| Compound | Space group | Case | measured | Functional | Remark | Computed energy gap [eV] |
|---|---|---|---|---|---|---|
| B20 RuGe | P2_13 | (111) plane strained biaxially by +1.5% | unstrained RuGe (B20 cubic, P213): band gap = 0.15 eV (ceramic, electrical resistivity) | B3PW91 | doubtful | 0.97 |
| AuCu intermetallic | Pmma | - | - | HSE12s | - | 0.00 |
| lithium vanadium osmium silicide LiVOsSi | F-43m | - | - | DFT (PBEsol) | doubtful: the gap is so narrow that the bands may be crossed or inverted | 0.04 |
| CuPt-ordered Ga2AsP | R3m | - | Ga2AsP (alloy, F-43m): band gap = 2.0 eV (300 K) | r2SCAN meta-GGA | - | 1.46 |
| CdI2-type HfS2 | - | (0001) plane strained biaxially by +1% | HfS2 (P-3m1): band gap = 1.96 eV (n-type) | B3PW91 | - | 2.41 |
| SC16 GaAs | Pa-3 | +2.25% biaxial strain in the (111) plane | unstrained GaAs (cubic, F-43m): band gap = 1.42 eV (direct) | PBEsol+D3 | - | 0.00 |
| Pt5S3Se5Te2 | P3m1 | - | - | optB88-vdW | - | 0.00 |
| wurtzite MgTe | P6_3mc | P = 1 GPa | MgTe (β, wurtzite, P63mc) at ambient pressure: band gap = 3.49 eV (direct) | DFT (PBEsol) | - | 2.50 |